Calculated properties

Calculations on trigonal Si₆SnGe₅ in P31m, No. 157 with r²SCAN (remark: doubtful) yield a static permittivity of 13.3. Calculations on the (101̄0) face of hexagonal MnBi in P6₃/mmc, No. 194 (14.6 Å thin film) with GGA-PBEsol yield a mean distance to the nearest neighbour of 2.776 Å, a distance between the film's outermost nuclei of 13.37 Å and a shortest distance between two atoms of 2.709 Å. With GGA-PBE, we obtain for the (10-10) surface of CoAl2 in P-3m1 (7.1 Å film) a mean distance to the nearest neighbour of 2.531 Å, a distance between the film's outermost nuclei of 6.249 Å and a shortest distance between two atoms of 2.389 Å. With rev-vdW-DF2, we obtain for a neutral vacancy on the W sublattice (site 1 of 2) in orthorhombic W₂MoReS₈ in Pmm2, No. 25 (calculated in a cell of 24 atoms) (remark: doubtful) a density of states within about 0.4 eV of the Fermi level of 0.541 states/eV per atom. In experiments on YTaO4 (P2/c), the optical gap is 5.1 eV (at an unstated temperature, from absorption and luminescence, on a powder). With PBE0@PBE, we obtain for the (0 1 0) face of M'-YTaO₄ (5.5 Å thin film) a computed band gap of 7.32 eV. With GGA-PBEsol, we obtain for the (1 1 0) face of tetragonal InPb₄Te₅ in I4/mmm, No. 139 (12.8 Å thin film) a surface energy of 0.22 J/m2. Experiment gives GaTe (C2/m) a volume of 29.94 Å³/atom (diffraction). With LDA, we obtain for epsilon-GaTe a volume of 28.7 Å³/atom. Calculations on FeTi2S2Se2 in C2/m with GGA-PBEsol yield an energy of formation of -1.12 eV/atom.